- epsilon-Ti2N (P42/mnm, No. 136), +1.5% axial strain in the [100] direction: r2SCAN+rVV10 density of states within about 0.2 eV of the Fermi level 0.455 states/eV per atom
- Sn2S2SeTe (P3m1), -1% biaxial strain in the (0001) plane: PBE+D3 density of states within about 0.2 eV of the Fermi level 0.249 states/eV per atom, energy relative to the unstrained cell 1.881 meV/atom, mean in-plane stress, positive in tension -1.062 GPa
- NiPdGe2 (P21/m, No. 11): DFT-r2SCAN density of states within about 0.2 eV of the Fermi level 0.329 states/eV per atom
- ZrHfN2 (Pmmn, No. 59), under biaxial strain of -1% in the (001) plane: DFT-PBEsol density of states within about 0.2 eV of the Fermi level 0.247 states/eV per atom, energy relative to the unstrained cell 4.468 meV/atom, mean in-plane stress, positive in tension -6.227 GPa
- PtOTe (P3m1, No. 156): DFT (LDA) (remark: doubtful) density of states within about 0.2 eV of the Fermi level 0.094 states/eV per atom
- B82 InNi2: SCAN (remark: doubtful: the average over energy may be far from the value at the Fermi level itself, and can even change the other way) density of states within about 0.2 eV of the Fermi level 0.617 states/eV per atom
- AlCuRuPt (Pmmm, No. 47), at 9 GPa: DFT-PBE density of states within about 0.2 eV of the Fermi level 0.724 states/eV per atom
- Sn2InPd (P-3m1, No. 164): TPSS density of states within about 0.2 eV of the Fermi level 0.404 states/eV per atom, mean Fermi velocity 7.399 10⁵ m/s
- Ir2Si (P63/mmc, No. 194), at 5 GPa: WC density of states within about 0.2 eV of the Fermi level 0.477 states/eV per atom
- AuInO (Cmme, No. 67), at 12 GPa: LAK density of states within about 0.2 eV of the Fermi level 0.109 states/eV per atom
- BaGeSi (R3m, No. 160): DFT-PBE density of states within about 0.2 eV of the Fermi level 0.254 states/eV per atom, mean Fermi velocity 3.760 10⁵ m/s
- Nb2O4Se (C2/m, No. 12), at 6 GPa: DFT (LDA) density of states within about 0.2 eV of the Fermi level 0.399 states/eV per atom
- wüstite (FeO): DFT-r2SCAN density of states within about 0.2 eV of the Fermi level 0.608 states/eV per atom, mean Fermi velocity 3.318 10⁵ m/s, spin polarisation near the Fermi level -99.92 %, largest spin moment on one atom 3.678 μB [experiment: ordered moment = 4.03 μB (for Fe, for the composition Fe₀.₉₉O, at 8 K, by neutron diffraction, on a powder)]
- NbRu2Al (Fm-3m): rSCAN density of states within about 0.2 eV of the Fermi level 0.045 states/eV per atom
- WMoGeSi3 (P4mm): revTPSS density of states within about 0.2 eV of the Fermi level 0.107 states/eV per atom
- Fe3CoNi3 (Imm2): DFT (LDA) density of states within about 0.2 eV of the Fermi level 1.172 states/eV per atom, spin polarisation near the Fermi level -42.91 %, largest spin moment on one atom 2.461 μB
- ReMoSe4 (Cm, No. 8), using the MoReTe4 cell parameters: PBE+D3(BJ) density of states within about 0.2 eV of the Fermi level 0.524 states/eV per atom
- A15 Cr3Si: DFT (LDA) density of states within about 0.2 eV of the Fermi level 0.655 states/eV per atom
- WNb2CN2 (P3m1, No. 156): DFT-PBEsol density of states within about 0.2 eV of the Fermi level 0.196 states/eV per atom, Drude plasma energy (mean over directions) 1.991 eV, Drude plasma energy (in the basal plane) 2.283 eV, Drude plasma energy (along c) 1.212 eV, resistivity times mean free path, ρλ (mean over directions) 37.48 10⁻¹⁶ Ω m², resistivity times mean free path, ρλ (in the basal plane) 28.92 10⁻¹⁶ Ω m²
- AuInH4 (Cmmm), at 4.5 GPa: DFT-PBEsol density of states within about 0.2 eV of the Fermi level 0.123 states/eV per atom
- Pt3ZrSi3Ge (Pm, No. 6), under biaxial strain of +2% in the (001) plane: vdW-DF-cx density of states within about 0.2 eV of the Fermi level 0.386 states/eV per atom
- Al3Cu2Pt (Fmm2, No. 42), at 1.5 GPa: optB88-vdW density of states within about 0.2 eV of the Fermi level 0.347 states/eV per atom
- ScNi (Pm-3m, No. 221), (001) biaxial strain, ε∥ = +3%, ε⊥ = 0: WC (remark: doubtful: the k-mesh, or the interpolation on it, may be too coarse) density of states within about 0.2 eV of the Fermi level 0.701 states/eV per atom
- Pt5Ba (P6/mmm, No. 191), under biaxial strain of -0.75% in the (0001) plane: DFT-PBE density of states within about 0.2 eV of the Fermi level 0.651 states/eV per atom, energy relative to the unstrained cell 1.646 meV/atom, mean in-plane stress, positive in tension -1.628 GPa
- α′-Ag3In (Pm-3m): optB88-vdW density of states within about 0.2 eV of the Fermi level 0.307 states/eV per atom, mean Fermi velocity 12.30 10⁵ m/s, shear modulus (Hill average) 19.14 GPa, Young's modulus (Hill average) 53.34 GPa, elastic constant C11 93.64 GPa, elastic constant C12 78.41 GPa [experiment: Ag3In (alloy, P63/mmc): Young's modulus = 82.3 GPa (303 K, nanoindentation)]
- InMg2Mn (Fm-3m, No. 225): DFT-r2SCAN density of states within about 0.2 eV of the Fermi level 0.485 states/eV per atom, mean Fermi velocity 7.781 10⁵ m/s, spin polarisation near the Fermi level -30.26 %, shear modulus (Hill average) 17.50 GPa, Young's modulus (Hill average) 46.95 GPa, elastic constant C11 54.50 GPa
- SnCuPd2 (P-6m2, No. 187): DFT-r2SCAN density of states within about 0.2 eV of the Fermi level 0.382 states/eV per atom, mean Fermi velocity 6.670 10⁵ m/s
- FeMnTe2 (P-3m1, No. 164), under biaxial strain of -1% in the (0001) plane: DFT-PBE density of states within about 0.2 eV of the Fermi level 0.631 states/eV per atom, spin polarisation near the Fermi level -2.63 %, largest spin moment on one atom 3.281 μB
- TiWTaC3 (P3m1), -1.5% biaxial strain in the (0001) plane, other dimensions held: DFT-PBEsol density of states within about 0.2 eV of the Fermi level 0.334 states/eV per atom, energy relative to the unstrained cell 11.69 meV/atom, mean in-plane stress, positive in tension -12.31 GPa
- hexagonal PdTe: DFT-r2SCAN density of states within about 0.2 eV of the Fermi level 0.492 states/eV per atom, mean Fermi velocity 5.899 10⁵ m/s
- Ta3SiC4 (P-43m, No. 215): DFT-r2SCAN density of states within about 0.2 eV of the Fermi level 0.493 states/eV per atom
- Co2RuSi6 (Immm, No. 71): DFT-r2SCAN density of states within about 0.2 eV of the Fermi level 0.424 states/eV per atom